HISS predicts that RhNiCs$_{2}$S$_{4}$ (space group P2/m) (periodic 3/3 multilayer) has a calculated bandgap of 0.0 eV.
MACE-MPA-0 (machine-learned potential) gives GaAlAu$_{2}$Ba (space group Pmm2) (periodic 1/1 multilayer) a bulk elastic modulus of 58 GPa.
DFT-LDA predicts that C15 Cr$_{2}$Nb has a heat of formation of 0.0 eV per atom. In experiments on it, the formation enthalpy is -8.701 kJ/mol (drop solution calorimetry).
revTPSS gives NbVCr4 (space group F-43m) (1 + 1 superlattice) an electronic density of states near the Fermi level (within about 0.4 eV) of 1.166 states/eV per atom.
SOGGA gives SnCdPb$_{2}$Se$_{2}$S$_{2}$ (space group Pm) (periodic 3/3 multilayer) a heat of formation of -0.5 eV per atom.
r2SCAN meta-GGA gives galena (lead(II) sulfide) an isotropic shear modulus μ (Hill approximation) of 32.25 GPa, a Young's modulus E in the Hill approximation of 81.61 GPa, an elastic stiffness constant C$_{11}$ of 138.5 GPa, an elastic stiffness constant C$_{12}$ of 17.65 GPa, an elastic stiffness constant C$_{44}$ of 20.60 GPa and a ν$_{H}$ of 0.265. When it is measured, the shear modulus is 31.9 GPa (galena, single crystal, 298 K), the Young's modulus is 70.2 GPa (300 K, ultrasonic pulse-echo), the C11 is 127 GPa (galena, single crystal, 298 K), the C12 is 29.8 GPa (cubic), the C44 is 23 GPa (300 K) and the Poisson's ratio is 0.267 (treated as isotropic solid).
WC gives GaAuCuLaGe (space group Imm2) (periodic 1/1 multilayer) an electronic density of states near the Fermi level (within about 0.4 eV) of 0.377 states/eV per atom.
SevenNet-l3i5 (machine-learned potential) predicts that CoNiAlSi2 (space group P2/m) (1 + 1 superlattice) has a heat of formation of -0.5 eV per atom.
r2SCAN meta-GGA predicts that ordered Cd$_{0.75}$Mg$_{0.25}$Se$_{0.5}$S$_{0.5}$ (space group R3m) (periodic 4/4 multilayer) has a heat of formation of -1.0 eV per atom.
DFT-LDA predicts that ZnHg$_{5}$S$_{2}$Te$_{4}$ (space group P3m1) has a calculated bandgap of 0.0 eV.
PET-OMat-S (machine-learned potential) predicts that Heusler GaMnCo$_{2}$ has a volume per atom of 12 Å³/atom.
DFT (PBEsol) predicts that CuPt-ordered AlGaAs2 (space group R3m) has a harmonic mean of the directional hole effective masses of 0.136 m₀.
rSCAN gives BiIn$_{4}$ (space group P$\bar{3}$m1) (remark: doubtful: it includes the strain energy of another functional's geometry) a heat of formation of 0.1 eV per atom.
HSE06 hybrid DFT gives Zn$_{3}$Ni (space group I4/mmm) (remark: doubtful: it includes the strain energy of another functional's geometry) a heat of formation of -0.2 eV per atom.
MACE-MPA-0 (machine-learned potential) gives Al$_{2}$TiCd (space group P4/mmm) an isotropic shear modulus μ (Hill approximation) of 63.10 GPa, a Young's modulus E in the Hill approximation of 157.1 GPa, an elastic stiffness constant C$_{11}$ of 170.8 GPa, an elastic stiffness constant C$_{12}$ of 72.76 GPa, an elastic stiffness constant C$_{13}$ of 71.00 GPa and an elastic stiffness constant C$_{33}$ of 153.4 GPa.
HSE06 hybrid DFT gives ordered NaSr$_{0.5}$Ca$_{0.5}$Sb (space group P$\bar{4}$m2) (periodic 3/3 multilayer) a heat of formation of -0.9 eV per atom.